1. BaY<sub>2</sub>O<sub>4</sub> (Fd-3m): DFT-PBEsol (remark: without LO-TO splitting) highest optical phonon frequency at Γ 556 cm-1
2. rock-salt InP (Fm-3m), +1% equibiaxial strain in (110): DFT-HSE06 (remark: without LO-TO splitting) highest optical phonon frequency at Γ 155 cm-1 [measured: unstrained InP (zinc blende (B3), F-43m): highest zone-centre phonon 306.9 cm⁻¹ (confocal micro-Raman)]
3. ordered In<sub>0.2</sub>Al<sub>0.8</sub>P (Imm2), [100], [001] shear strain component = +4.5%: DFT-r2SCAN (remark: without LO-TO splitting) highest optical phonon frequency at Γ 452 cm-1
4. BaPdGe<sub>3</sub> (I4mm), -3% uniaxial strain parallel to [110]: DFT-PBEsol (remark: without LO-TO splitting) highest optical phonon frequency at Γ 211 cm-1
5. Cl (P21/c), at 3 GPa: BEEF-vdW (remark: doubtful: it relaxed to a cell whose proportions differ from the given one's by over 8%; without LO-TO splitting) highest optical phonon frequency at Γ 465 cm-1 [measured: Cl (Cmce) at ambient pressure: highest zone-centre phonon 539 cm⁻¹ (Raman spectroscopy)]
6. CaAl<sub>2</sub>O<sub>4</sub> (P2<sub>1</sub>/m), -0.8% equibiaxial strain in (001): DFT-r2SCAN (remark: without LO-TO splitting) highest optical phonon frequency at Γ 781 cm-1
7. Cd3Hg3Se5Te (P3m1), -1% biaxial strain in the (10-10) plane: PET-OMat-S (machine-learned potential) (remark: without LO-TO splitting) highest optical phonon frequency at Γ 177 cm-1
8. Hf<sub>2</sub>Zr<sub>2</sub>As (P-3m1): DFT-HSE06 (remark: without LO-TO splitting) highest optical phonon frequency at Γ 254 cm-1
9. ordered Zn<sub>0.5</sub>Cd<sub>0.25</sub>Hg<sub>0.25</sub>S<sub>0.75</sub>Se<sub>0.25</sub> (Amm2), +1.5% equibiaxial strain in (100): DFT-HSE06 (remark: without LO-TO splitting) highest optical phonon frequency at Γ 293 cm-1
10. HfTiAl2 (P4/mmm), +4.5% shear strain between [001] and [110]: PET-MAD-S 1.6 (machine-learned potential) (remark: without LO-TO splitting) highest optical phonon frequency at Γ 335 cm-1
11. 3R-NbS<sub>2</sub>, [11-20], [0001] shear strain component = +1.5%: r²SCAN+D3(BJ) (remark: without LO-TO splitting) highest optical phonon frequency at Γ 392 cm-1 [measured: unstrained NbS2 (3-layer polytype, R3m): highest zone-centre phonon 450 cm⁻¹ (Raman spectroscopy)]
12. ZnIn3AsTe4 (P1): r²SCAN+D4 (remark: without LO-TO splitting) highest optical phonon frequency at Γ 222 cm-1
13. Sr<sub>2</sub>HgO<sub>2</sub>Cl<sub>2</sub> (C2/m), +1% (001) biaxial strain, out-of-plane dimension fixed: DFT-r2SCAN (remark: without LO-TO splitting) highest optical phonon frequency at Γ 603 cm-1
14. MgSn3O4 (Cmcm): MACE-MPA-0 (machine-learned potential) (remark: without LO-TO splitting) highest optical phonon frequency at Γ 564 cm-1
15. Al<sub>2</sub>SnS (I-42d): DFT-r2SCAN (remark: without LO-TO splitting) highest optical phonon frequency at Γ 352 cm-1
16. SrZn2TeO6 (R-3): DFT-PBEsol (remark: without LO-TO splitting) highest optical phonon frequency at Γ 660 cm-1
17. Pb3SnS4 (R-3m): DFT-PBEsol (remark: without LO-TO splitting) highest optical phonon frequency at Γ 233 cm-1
18. stannite Cu<sub>2</sub>ZnSiTe<sub>4</sub>, 1.5 GPa: DFT-HSE06 (remark: without LO-TO splitting) highest optical phonon frequency at Γ 374 cm-1
19. L10 NiFe (P4/mmm): DFT-HSE06 (remark: doubtful: it relaxed to a cell whose proportions differ from the given one's by over 8%; without LO-TO splitting) highest optical phonon frequency at Γ 256 cm-1
20. CsAlS<sub>2</sub> (Ama2): DFT-PBEsol (remark: without LO-TO splitting) highest optical phonon frequency at Γ 521 cm-1
21. beta-cristobalite SiO<sub>2</sub> (I-42d), -2% uniaxial strain parallel to [110]: DFT-PBEsol (remark: without LO-TO splitting) highest optical phonon frequency at Γ 1102 cm-1 [measured: unstrained SiO2 (P42/mnm): highest zone-centre phonon 966.2 cm⁻¹ (Raman)]
22. InSb-I: PET-OMAD-S+D3(BJ) (machine-learned potential) (remark: without LO-TO splitting) highest optical phonon frequency at Γ 183 cm-1 [measured: highest zone-centre phonon 179.5 cm⁻¹ (300 K, THz-TDS and far-FTIR reflectivity)]
23. β-TeO<sub>3</sub>, +1% uniaxial strain parallel to [0001]: DFT-PBEsol (remark: without LO-TO splitting) highest optical phonon frequency at Γ 781 cm-1
24. KInO<sub>2</sub> (P6<sub>3</sub>/mmc), -1% equibiaxial strain in (11-20): r²SCAN+D4 (remark: without LO-TO splitting) highest optical phonon frequency at Γ 525 cm-1
25. YZrF<sub>6</sub> (Fm-3m), at the lattice parameters of ScZrF<sub>6</sub>: DFT-PBEsol (remark: without LO-TO splitting) highest optical phonon frequency at Γ 657 cm-1
26. In<sub>2</sub>AsN (P4/mmm): DFT-PBEsol (remark: without LO-TO splitting) highest optical phonon frequency at Γ 256 cm-1
27. Ta<sub>4</sub>Cr<sub>3</sub> (I4/mmm), at the lattice parameters of Ta<sub>4</sub>Mo<sub>3</sub>: MACE-MPA-0 (machine-learned potential) (remark: without LO-TO splitting) highest optical phonon frequency at Γ 229 cm-1
28. AgCd<sub>2</sub>AlS<sub>4</sub> (I-42m): DFT-r2SCAN (remark: without LO-TO splitting) highest optical phonon frequency at Γ 428 cm-1
29. NaAlTe<sub>2</sub> (I-42d), at the lattice parameters of AgAlTe<sub>2</sub>: DFT-r2SCAN (remark: without LO-TO splitting) highest optical phonon frequency at Γ 351 cm-1
30. BaMgZrSe<sub>4</sub> (P4/nbm), +2.4% (001) biaxial strain, out-of-plane dimension fixed: DFT-PBEsol (remark: without LO-TO splitting) highest optical phonon frequency at Γ 328 cm-1
31. CuZnGaSe<sub>3</sub> (Cm): DFT-r2SCAN (remark: without LO-TO splitting) highest optical phonon frequency at Γ 263 cm-1
32. FePdRhGe (F-43m): SevenNet-0 (machine-learned potential) (remark: without LO-TO splitting) highest optical phonon frequency at Γ 193 cm-1